Calculated properties

| formula | space group | system | expt. | method | remark | result |
|---|---|---|---|---|---|---|
| beta-Ga2O3 | C2/m | -1.2% biaxial strain in the (001) plane | - | GFN1-xTB (tight binding) | - | energy relative to the unstrained cell 2.497 meV/atom; mean in-plane stress, positive in tension -3.065 GPa |
| spinel CdAl₂S₄ | - | - | CdAl2S4 (tetragonal, I-4): band gap = 4.2 eV (approximate) | B3LYP | - | computed band gap 4.00 eV |
| orthorhombic NaYZr₂O₆ | Pmm2 | - | - | SevenNet-l3i5 (machine-learned potential) | without LO-TO splitting | highest zone-center phonon 735 cm⁻¹ |
| tetragonal Lu₂ScAlO₆ | I4/m | under 16 GPa | - | mBJ | - | electron effective mass 0.89 electron masses |
| GaAlO3 | R3c | - | - | DFT (r2SCAN) | - | volume 9.1 Å³ per atom |
| orthorhombic Ga₂Al₂P₃As | Amm2 | [010] axis strained uniaxially by -1.2% | - | HSE06@PBE | - | computed smallest direct gap 2.109 eV |
| hexagonal LaCu₂ | P6/mmm | under 2 GPa | - | DFT-PBEsol | - | density of states within about 0.2 eV of the Fermi level 0.576 states/eV per atom; mean Fermi velocity 5.442 10⁵ m/s |
| orthorhombic AgMnO₂ | Cmcm | - | - | DFT-PBEsol | - | formation energy -1.13 eV per atom |
| trigonal WMoSe₃Te | P3m1 | - | - | DFT-PBE | - | computed smallest direct gap 0.950 eV |
| hcp Ag | - | - | volume = 17.81 Å³/atom (diffraction) | DFT (LDA) | - | volume 16.1 Å³ per atom |
| Ru2GeSi | P21 | +1.5% uniaxial strain along [010], other dimensions held | - | DFT (r2SCAN) | - | energy relative to the unstrained cell 2.659 meV/atom; uniaxial stress, positive in tension 4.038 GPa |
| trigonal InGaAlP₃ | P3m1 | - | - | PET-MAD-S 1.6 (machine-learned potential) | - | formation energy -0.51 eV per atom |